* Al<sub>6</sub>As<sub>5</sub>Sb (space group P3m1, no. 156): GLLB-SC calculated E<sub>g</sub> (direct) 1.510 eV
* Nb<sub>5</sub>Al<sub>2</sub>C<sub>3</sub> (space group R-3m, no. 166), +0.75% biaxial strain in the (0001) plane: PBEsol (remark: doubtful) energy relative to the unstrained structure 1.826 meV/atom
* InScSe3 (space group P63/mmc): PBEsol calculated band gap 0.22 eV
* PtNiAlAs (space group Pmn21), +0.75% biaxial strain in the (001) plane: PET-MAD-S 1.6 (machine-learned potential) atomic volume 14.8 Å^3/atom
* Ge<sub>2</sub>MoCrTe<sub>6</sub>, 2D sheet: rVV10 ionization energy 5.13 eV
* AgTlSe<sub>2</sub> (space group I-42d, no. 122): vdW-DF-cx (remark: doubtful: it includes the strain energy of another functional's geometry) ΔE<sub>f</sub> -0.09 eV per atom
* W2VSi6 (space group C2/m): PET-OMat-S (machine-learned potential) lowest zone-center optical phonon frequency (negative if imaginary) 125.3 cm⁻¹
* Ru<sub>2</sub>GeSi (space group P2<sub>1</sub>, no. 4), at 3 GPa: PET-OMAD-S (machine-learned potential) atomic volume 13.3 Å^3/atom
* HfZr<sub>2</sub>TiO<sub>8</sub> (space group Pm, no. 6), +3% biaxial strain in the (001) plane: SevenNet-l3i5+D3(BJ) (machine-learned potential) atomic volume 20.4 Å^3/atom
* Ag₂ZnGeS₄ (space group I4̄, tetragonal): AM05 calculated band gap 0.99 eV [measured: Ag2ZnGeS4 (tetragonal, I-42m): band gap = 2.5 eV]
* marcasite-type RuSb2 (space group Pnnm), -1% biaxial strain in the (001) plane: TPSS atomic volume 21.1 Å^3/atom [measured: unstrained RuSb2 (Pnnm): volume = 21.05 Å³/atom (diffraction)]
* Sc<sub>3</sub>In<sub>2</sub>N<sub>5</sub> (space group I4/mmm, no. 139): RPBE calculated band gap 0.47 eV
* VZrS<sub>2</sub>Se<sub>2</sub> (space group P3m1, no. 156): PBE net magnetic moment μ 0.18 μ_B/atom
* tetragonal PbTiO3 (space group P4mm), -0.75% biaxial strain in the (100) plane: WC (remark: without LO-TO splitting) highest optical phonon frequency at Γ 582 cm⁻¹ [measured: unstrained PbTiO3 (tetragonal, P4mm): highest zone-centre phonon = 794 cm⁻¹ (single crystal, A1(LO3) mode, Raman)]
* CoAl7 (space group Pmmm), +1% biaxial strain in the (001) plane: PBE atomic volume 15.3 Å^3/atom
* Sn<sub>3</sub>SiO<sub>8</sub> (space group R-3, no. 148): PBE Hill-averaged shear modulus G<sub>H</sub> 107.7 GPa, Hill-averaged Young's modulus 276.4 GPa, elastic stiffness c11 384.7 GPa, elastic stiffness c12 157.9 GPa, elastic stiffness c13 103.4 GPa